Computed values

When Ba₂MgBr₆ (space group P-62m) is calculated with r2SCAN+rVV10, the volume is 29.4 Å³ per atom. When L12 Ni3Ge (space group Pm-3m) is calculated with r²SCAN, the volume is 11.0 Å³ per atom. Measurements on SrGe2 (P-3m1) find a volume of 25.11 Å³/atom (diffraction). When strontium digermanide (SrGe₂) (space group P-3m1) is calculated with r²SCAN, the volume is 25.4 Å³ per atom. When ScNb3S5 (space group P3m1) is calculated with r²SCAN, the volume is 17.8 Å³ per atom. When K₂Pd₃Te₄ (space group Fddd) is calculated with r²SCAN, the volume is 30.4 Å³ per atom. We ran r²SCAN on CuTlInGa₃ (space group P4/nmm) and found that its volume is 20.8 Å³ per atom. Experimentally, AlICl6 (P21) has a volume of 28.75 Å³/atom (diffraction). We ran r2SCAN+D4 on AlICl₆ (space group P2₁) and found that its volume is 29.2 Å³ per atom. We ran r²SCAN on AgHg₂In (space group P4/mmm) and found that its volume is 22.5 Å³ per atom. Measurements on ScAuGe (P63mc) find a volume of 18.34 Å³/atom (diffraction). When ScAuGe (space group P-6m2) is calculated with r²SCAN, the volume is 18.6 Å³ per atom. When As₂Te₂S (space group R-3m) is calculated with r2SCAN+D4, the volume is 25.8 Å³ per atom. When Ni₆GaTe₂ (space group I4mm) is calculated with r²SCAN, the volume is 14.4 Å³ per atom. Measurements on LiMnAs (P4/nmm) find a volume of 18.72 Å³/atom (diffraction). We ran r²SCAN on LiMnAs (space group P4/nmm) and found that its volume is 17.4 Å³ per atom. When Nd2ThN3 (space group Immm) is calculated with r2SCAN+rVV10, the volume is 17.1 Å³ per atom. We ran rev-vdW-DF2 on Sn₂SF₂ (space group C2/m) and found that its volume is 20.8 Å³ per atom. When La2Th3Si3C (space group P63/mcm) is calculated with r2SCAN+rVV10, the volume is 25.0 Å³ per atom. We ran r2SCAN+rVV10 on Sr2SnSe3 (space group Pnma) and found that its volume is 29.7 Å³ per atom. When Pd₃Al₂Ge₄ (space group I4/mcm) is calculated with r²SCAN, the volume is 16.3 Å³ per atom. When CsTiOF3 (space group P-62m) is calculated with r2SCAN+rVV10, the volume is 16.5 Å³ per atom. When Bi₂Te (space group P-3m1) is calculated with r²SCAN, the volume is 34.0 Å³ per atom. When Rb₃Lu₂(AsO₄)₃ (space group C2/c) is calculated with r²SCAN, the volume is 15.4 Å³ per atom. Experiment gives K3AuSe2 (R-3c) a volume of 34.49 Å³/atom (diffraction). When K₃AuSe₂ (space group R-3c) is calculated with r2SCAN+rVV10, the volume is 33.9 Å³ per atom. Experiment gives Na2BeF4 (P21/c) a volume of 12.51 Å³/atom (diffraction). When sodium tetrafluoroberyllate (Na₂BeF₄) (space group Fddd) is calculated with r²SCAN, the volume is 11.8 Å³ per atom. When LiPd₄H₃ (space group Immm) is calculated with r²SCAN, the volume is 10.2 Å³ per atom. When Sr2CaICl5 (space group Pca21) is calculated with r2SCAN+rVV10, the volume is 28.9 Å³ per atom. When KLuSe₂ (space group R-3m) is calculated with r²SCAN, the volume is 27.9 Å³ per atom. We ran r2SCAN+rVV10 on defect chalcopyrite ZnGa2S4 (space group I-4) and found that its volume is 20.6 Å³ per atom. When Y3Ag2Al7 (space group R-3m) is calculated with r²SCAN, the volume is 19.4 Å³ per atom. We ran r²SCAN on Ta₆NbAl (space group I2₁2₁2₁) and found that its volume is 17.8 Å³ per atom. We ran r2SCAN+rVV10 on Ba₅Zr₅Ge₂S₁₉ (space group P2₁) and found that its volume is 24.3 Å³ per atom. We ran r²SCAN on SnCl₃ (space group R-3) and found that its volume is 27.7 Å³ per atom. When MgBC (space group P-6m2) is calculated with r²SCAN, the volume is 8.7 Å³ per atom. When Zr₂PdH₂ (space group I4/mmm) is calculated with r²SCAN, the volume is 12.9 Å³ per atom.